{"compound": "Ca2SnO4", "space_group": "Pbam", "observed": "band gap 5.05 eV", "method": "G0W0 from r²SCAN", "calculated QP gap at the G0W0 level [eV]": 5.18}
{"compound": "Mo2ThO8(010) surface", "space_group": "#14", "method": "DFT-r2SCAN", "remark": "perhaps lowered by a distortion", "surface energy per unit area [J/m2]": 0.5}
{"compound": "MgCaTeSe", "space_group": "#160", "method": "r²SCAN+rVV10", "E_form [eV per atom]": -1.6}
{"compound": "Sc4C3", "space_group": "#220", "method": "DFT-HSE06", "calculated minimum direct energy gap [eV]": 1.03, "density [g/cm3]": 3.85, "ΔE vs. competing phases [meV/atom]": -39}
{"compound": "Bi2Si2O7", "space_group": "#12", "method": "DFT-r2SCAN", "volume per atom [Å³/atom]": 14}
{"compound": "V2Tl4O7", "space_group": "#164", "method": "DFT-r2SCAN", "shear elastic modulus [GPa]": 14, "elastic modulus (E) [GPa]": 38}
{"compound": "RhAsSe", "space_group": "#29", "method": "r²SCAN+rVV10", "volume per atom [Å³/atom]": 18}
{"compound": "In4Rb3I7", "space_group": "#146", "method": "DFT-HSE06", "calculated minimum direct energy gap [eV]": 3.12, "calculated band gap in the presence of spin-orbit coupling [eV]": 3.00, "density [g/cm3]": 4.05, "ΔE vs. competing phases [meV/atom]": 15}
{"compound": "CrMo4Ge3(100) surface", "space_group": "#140", "method": "DFT-r2SCAN", "E_vac − EF [eV]": 4.0}
{"compound": "Ga2SbS2", "space_group": "#147", "method": "r²SCAN+D4", "volume per atom [Å³/atom]": 25}
{"compound": "SrGeO3", "space_group": "I41/a", "observed": "SrGeO3 (C2/c): volume 15.91 Å³/atom (293 K, diffraction)", "method": "DFT-r2SCAN", "volume per atom [Å³/atom]": 13}
{"compound": "BiNaS2", "space_group": "#15", "system": "neutral bismuth vacancy, Bi-rich conditions", "method": "DFT-r2SCAN", "E_form [eV]": 3.3}